Simulation summary

| Crystal | Symmetry | System | experiment | Functional | Remark | Result |
|---|---|---|---|---|---|---|
| Y2RuAgC | P4/mmm | - | - | BLYP | - | DOS near EF (about ±0.4 eV) 0.465 states/eV per atom |
| BiSBr | P21/m | neutral Li interstitial, 24-atom cell, from the pure elements | - | MACE-MPA-0+D3(BJ) (machine-learned potential) | - | defect formation enthalpy ΔHf -1.73 eV |
| Zr3Mn3Ge2Si | - | (10-10)-oriented film, film thickness ~11 Å, plane indexed on the ordered lattice, Pb replacing the outermost Ge atoms | - | HSE06 hybrid DFT | doubtful | E_vac − EF 3.89 eV |
| MnGaAlO4 | Cmcm | neutral Al vacancy, 28-atom cell | - | r2SCAN meta-GGA | not the ground state | calculated maximum bandgap in the neighbourhood of the Fermi energy 0.785 eV; calculated E_gap (HOMO-LUMO) 0.000 eV |
| Rb2TcCl2I4 | C2/m | (110) surface plane, film thickness 18.3 Å | - | DFT (PBEsol) | - | E_vac − EF 5.19 eV |
| HfCrAs | P31m | Mo substituting for Cr, 1 in 9 | - | DFT (PBEsol) | - | unit-cell parameter a 6.786 angstrom; unit-cell parameter c 3.440 angstrom; mean dopant-site bond length (CN = 12) 2.816 angstrom; ΔV/V (per-atom volumes) 1.114 % |
| ZrPd4Zn5 | P4/mmm | (110) surface plane, film thickness 8.7 Å | - | HSE12s | - | E_vac − EF 4.36 eV |
| Os7Ru2As6 | R3 | - | - | r2SCAN+SOC | doubtful: it includes the strain energy of another functional's geometry | energy relative to the composition-weighted average of Ru3As2 and Os3As2 in their P-3m1 forms -0.380 meV/atom |
| K2AuP | Cmcm | Hg_Au, substituted fraction x = 1/8 | - | HSE06 hybrid DFT | - | calculated maximum bandgap in the neighbourhood of the Fermi energy 1.298 eV; calculated E_gap (HOMO-LUMO) 0.000 eV |
| Pd3Au8 | C2/m | (001) surface plane, film thickness 9.9 Å | - | HSE06 hybrid DFT | - | calculated bandgap 0.00 eV |
| ordered Mg1.5Zn0.5Au | P4/mmm | neutral V_Au, supercell of 24 atoms | - | r2SCAN+SOC | - | DOS near EF (about ±0.4 eV) 0.285 states/eV per atom |
| Sr2IrZn | R3m | (11-20) surface plane, film thickness 19.5 Å | - | HSE06 hybrid DFT | - | calculated bandgap 0.00 eV |
| Ti2TaNi | P4/mmm | (110) surface plane, film thickness 4.2 Å | - | DFT (PBEsol) | - | calculated bandgap 0.00 eV |
| Ti4Ru5Ge | P4/mmm | (101) surface plane, film thickness 6.0 Å | - | HSE06 hybrid DFT | - | DOS near EF (about ±0.2 eV) 0.315 states/eV per atom |
| Rh2NiAl4 | R-3m | - | - | DFT (PBEsol) | - | V/N 14.1 Å³/atom |
| Na2YInI6 | R3 | neutral V_Na (site 2 of 2), 30-atom supercell, elemental reference states | - | MACE-MPA-0 (machine-learned potential) | - | defect formation enthalpy ΔHf 2.10 eV |
| Sc6PAs5 | C2/m | Se_As (site 3 of 3), substituted fraction x = 1/20 | - | r2SCAN meta-GGA | - | DOS near EF (about ±0.4 eV) 0.127 states/eV per atom |
| HgZn5Te6 | P-4m2 | neutral Zn_i, 24-atom supercell, elemental reference states | - | DFT (PBEsol) | - | defect formation enthalpy ΔHf 1.29 eV |
| Ga6PAs5 | P31m | neutral As vacancy (site 1 of 2), 36-atom cell, from the pure elements | - | DFT (PBEsol) | doubtful | defect formation enthalpy ΔHf 2.86 eV |
| H2P2ZrO6 | P-3 | - | H2P2ZrO6 (P-3m1): volume 12.89 Å³/atom (diffraction) | HSE06+D3 | - | V/N 12.9 Å³/atom |
| NiAu2Zn | - | (110)-oriented film, roughly 8 Å in thickness, outermost Au sites occupied by Pd | - | DFT (PBEsol) | - | E_vac − EF 4.84 eV |
| MgCo | Fd-3m | neutral N_i, supercell of 24 atoms | - | r2SCAN meta-GGA | - | DOS near EF (about ±0.4 eV) 0.580 states/eV per atom; electron spin polarization in an energy window around EF -42.46 %; largest single-site spin moment (m_max) 1.907 μ_B |
| ScInAl2N4 | R-3m | O_N (site 1 of 5), 4.17% O doping | - | TASK | - | calculated maximum bandgap in the neighbourhood of the Fermi energy 2.203 eV; calculated E_gap (HOMO-LUMO) 0.000 eV |
| Y2Ir4RhB4 | Fmmm | - | - | TPSS | doubtful: it includes the strain energy of another functional's geometry | enthalpy of formation -0.72 eV per atom |
| La4AsTe3 | R-3m | (10-10) surface plane, film thickness 6.4 Å | - | SG4 | doubtful: it includes the strain energy of another functional's geometry | specific surface energy 1.02 J/m² |
| zinc metasilicate (ZnSiO3) | Ibam | Se_O (site 1 of 3), substituted fraction x = 1/24 | - | r2SCAN0 | - | calculated maximum bandgap in the neighbourhood of the Fermi energy 5.617 eV; calculated E_gap (HOMO-LUMO) 5.617 eV |
| UCoAl | P-62m | - | - | DFT (PBEsol) | - | V/N 15.9 Å³/atom |
| ordered Na0.8Li0.2I | Immm | (100) surface plane, film thickness 8.9 Å | - | DFT (PBEsol) | - | CBM depth below vacuum 2.35 eV |
| WPt9In2 | P4/mmm | Co_Pt (site 3 of 4), substituted fraction x = 1/18 | - | r2SCAN+rVV10 | doubtful | net spin magnetic moment per cell 1.575 μ_B |
| ScRh2Si2 | I4/mmm | Ag substituting for Rh, 1 in 10 | - | DFT (PBEsol) | - | ΔE_sub 2.35 eV |
| MgHfPt2Sb2 | I-42d | (110) surface plane, film thickness 6.7 Å | - | DFT (PBEsol) | - | calculated bandgap 0.00 eV |
| LiCuAl2Se4 | I-42m | - | - | HSE06 hybrid DFT | - | V/N 22.2 Å³/atom |